BGaP$_2$ in P-4m2, #115; optB88-vdW (remark: without LO-TO splitting); highest-frequency Γ mode without LO–TO splitting 658 cm-1
C$_2$Ta$_2$VW in P3m1, #156; PBEsol; density of electronic states g(E) within roughly 0.2 eV on either side of the Fermi level 0.399 states/eV per atom; modulus of rigidity (Hill average) 140.5 GPa; Young's modulus (Voigt–Reuss–Hill average) 359.7 GPa; stiffness matrix element C11 497.7 GPa; stiffness matrix element C12 168.4 GPa; stiffness matrix element C13 156.7 GPa
InN$_2$Y in P-4m2, #115; PBE (remark: without LO-TO splitting); highest-frequency Γ mode without LO–TO splitting 543 cm-1
macedonite (lead titanate), -2% (001) biaxial strain; vdW-DF2; reciprocal of the direction-averaged inverse hole effective mass 0.523 m₀
delafossite CuO$_2$Sc in R-3m, #166; PET-OMAD-S (machine-learned potential); modulus of rigidity (Hill average) 32.51 GPa; Young's modulus (Voigt–Reuss–Hill average) 90.64 GPa; stiffness matrix element C11 202.5 GPa; stiffness matrix element C12 77.55 GPa; stiffness matrix element C13 102.9 GPa; stiffness matrix element C33 378.8 GPa
zinc-blende cadmium sulfide, P = 2 GPa; PBEsol; a 5.760 Å; ρ 5.022 g/cm³; mean distance to the closest neighbouring atom 2.494 Å; distance from sulfur to the closest atom in its first coordination shell 2.494 Å; longest S–neighbour distance in the first coordination sphere 2.494 Å; ΔV/V$_0$ -2.929 % [observed: CdS (cubic, F-43m) at ambient pressure: a = 5.82 Å (X-ray diffraction), density 4.82 g/cm³]
wurtzite AlN in P63mc; LDA; computed smallest direct gap 4.194 eV [observed: band gap 6.2 eV (wurtzite, 300 K, direct)]
GaN$_3$ScY in P3m1, #156, -1.5% (0001) biaxial strain; PBEsol; volume per atom 11.3 Å3/atom
Au2PdSn in P-6m2; LDA; heat of formation -0.01 eV/atom
zinc-blende BeS in F-43m; PBEsol; ρ 2.406 g/cm³; mean distance to the closest neighbouring atom 2.096 Å; a 4.840 Å; average Be-site bond length (4 nearest neighbors) 2.096 Å [observed: density 2.36 g/cm³ (ZnS type), a = 4.865 Å (sphalerite, 298 K)]
antifluorite diberyllium boride; PBE; density of electronic states g(E) within roughly 0.2 eV on either side of the Fermi level 0.250 states/eV per atom; Fermi velocity averaged over the Fermi surface 9.581 10⁵ m/s; modulus of rigidity (Hill average) 113.3 GPa; Young's modulus (Voigt–Reuss–Hill average) 270.0 GPa; stiffness matrix element C11 266.0 GPa; stiffness matrix element C12 85.80 GPa [observed: shear modulus 130 GPa (ceramic, contains BeO and BeB2 impurities, some porosity)]
AlBNP in P3m1, #156, -1.5% strain along [1-100], no Poisson relaxation; HSE06; computed smallest direct gap 2.168 eV
TiHfSiGe in Cmm2; PBEsol (remark: without LO-TO splitting); highest-frequency Γ mode without LO–TO splitting 351 cm-1
WMoAgAl5 in P4/mmm, on the lattice of WMoCuAl5; PBEsol; mean distance to the closest neighbouring atom 2.654 Å; average Ag-site bond length (12 nearest neighbors) 2.711 Å
Cu$_2$O (cuprous oxide) in Pn-3m, #224, P = 8 GPa; r2SCAN; m$_e$* 0.94 m₀ [observed: Cu2O (Pn-3m) at ambient pressure: electron mass 1 m_e]
rock-salt cesium chloride in Fm-3m, #225; PBEsol; bulk modulus B$_0$ 15 GPa [observed: CsCl (CsCl structure, Pm-3m): bulk modulus 18.27 GPa (298 K, from single-crystal elastic constants)]
LiPt$_7$ in Fm-3m, #225; LDA; density of electronic states g(E) within roughly 0.2 eV on either side of the Fermi level 1.061 states/eV per atom
IrMoTaW in F-43m, #216; PBE; density of electronic states g(E) within roughly 0.2 eV on either side of the Fermi level 1.012 states/eV per atom; Fermi velocity averaged over the Fermi surface 3.660 10⁵ m/s
K2PtBr4 in P4/mmm, +2% biaxial strain in the (001) plane; LAK; volume per atom 34.5 Å3/atom
hexagonal tungsten carbide in P-6m2, #187, uniaxially strained by -2.4% along [0001]; PBEsol; mean lateral strain ε$_{lat}$ 0.482 %
Al$_2$TaTi in P4/mmm, #123; PBEsol; room-temperature resistivity 16.1 uOhm cm
zinc-blende aluminum arsenide, P = 3 GPa; PBEsol; volume per atom 22.1 Å3/atom [observed: AlAs (F-43m) at ambient pressure: volume 22.67 Å³/atom (diffraction)]
chalcopyrite AlAs$_2$Ga; PBEsol; computed smallest direct gap 1.174 eV
luzonite-type Ga$_3$InP$_4$ in P-43m, #215; WC; reciprocal of the direction-averaged inverse hole effective mass 0.204 m₀